Computed values

Within r2SCAN meta-GGA, Cs2NaCaF5 in Pmmm is found to have a ΔHf of -3.32 eV atom⁻¹. Within r2SCAN meta-GGA, PdHf2Te2 in I4/mmm, #139 is found to have a ΔHf of -0.66 eV atom⁻¹. Within optB86b-vdW, TlSnF3 in R3c, #161 is found to have a ΔHf of -2.16 eV atom⁻¹. Within rev-vdW-DF2, PtTe2 in P-3m1 is found to have a ΔHf of -0.38 eV atom⁻¹. In experiments on PtTe2 (P-3m1), the formation enthalpy is -14 kcal/mol (298 K). Within r2SCAN+rVV10, LiBa2TcO6 in Fm-3m, #225 is found to have a ΔHf of -2.47 eV atom⁻¹. Within r2SCAN meta-GGA, Pd4Se in P-421c, #114 is found to have a ΔHf of -0.17 eV atom⁻¹. ThRh3Si2 in P6/mmm, #191 was studied in r2SCAN+rVV10, where its ΔHf equals -1.04 eV atom⁻¹. Hf4Hg4N3 in P-6m2, #187 was studied in r2SCAN meta-GGA, where its ΔHf equals -1.00 eV atom⁻¹. ZrNiGa in P-62m was studied in r2SCAN meta-GGA, where its ΔHf equals -0.69 eV atom⁻¹. Within r2SCAN meta-GGA, Fe4RuSi5 in P4/mmm, #123 is found to have a ΔHf of -0.31 eV atom⁻¹. K2CdI2F2 in I4/mmm, #139 was studied in rev-vdW-DF2, where its ΔHf equals -1.88 eV atom⁻¹. Within r2SCAN meta-GGA, TiRuP in P-62m, #189 is found to have a ΔHf of -1.10 eV atom⁻¹. Within DFT (PBE), LaCu2 in P6/mmm, #191 is found to have a ΔHf of -0.22 eV atom⁻¹. Within r2SCAN meta-GGA, KLi3SiO4 in I41/a, #88 is found to have a ΔHf of -2.50 eV atom⁻¹. ReSbO6 in R-3 was studied in r2SCAN+rVV10, where its ΔHf equals -1.54 eV atom⁻¹. Within r2SCAN+rVV10, Li3SrAlS4 in P21/m is found to have a ΔHf of -1.64 eV atom⁻¹. Gd2CI in R-3m, #166 was studied in r2SCAN meta-GGA, where its ΔHf equals -0.89 eV atom⁻¹. Within DFT (PBE), Tl2Hg7Te10 in P-4m2 is found to have a ΔHf of -0.13 eV atom⁻¹. Within r2SCAN meta-GGA, LaFe2Ge2 in I4/mmm, #139 is found to have a ΔHf of -0.44 eV atom⁻¹. SmTh2N2F5 in P3m1, #156 was studied in r2SCAN meta-GGA, where its ΔHf equals -3.61 eV atom⁻¹. Within r2SCAN meta-GGA, Pd4Tl in I4/m, #87 is found to have a ΔHf of -0.20 eV atom⁻¹. CsCl-type YIn was studied in DFT (PBEsol), where its ΔHf equals -0.56 eV atom⁻¹. CsLi2(NH2)3 in Cmcm, #63 was studied in r2SCAN+rVV10, where its ΔHf equals -0.56 eV atom⁻¹. Within DFT (PBE), PtAu in Pm, #6 is found to have a ΔHf of 0.04 eV atom⁻¹. Within r2SCAN+rVV10, TmAgPo2 in P-421m is found to have a ΔHf of -0.77 eV atom⁻¹. Within r2SCAN meta-GGA, Al2SiO5 in Pnnm is found to have a ΔHf of -3.21 eV atom⁻¹. Experimentally, Al2SiO5 (Pnnm) has a formation enthalpy of -2592 kJ/mol, or -3.358 eV/atom (298 K, NIST-JANAF thermochemical tables). Ta2NbBi in Pmm2 (no spin) was studied in r2SCAN+rVV10, where its ΔHf equals 0.01 eV atom⁻¹. TiP2 in Cmc21, #36 was studied in r2SCAN meta-GGA, where its ΔHf equals -0.77 eV atom⁻¹. ScBeAlC2 in P21/m was studied in r2SCAN meta-GGA, where its ΔHf equals -0.50 eV atom⁻¹. Within r2SCAN meta-GGA, NaLa8H8S6 in R3m, #160 is found to have a ΔHf of -1.56 eV atom⁻¹. Sr2Pt in Pnma, #62 was studied in r2SCAN meta-GGA, where its ΔHf equals -0.68 eV atom⁻¹. Within r2SCAN+rVV10, ThCoSi in P4/nmm, #129 is found to have a ΔHf of -0.68 eV atom⁻¹.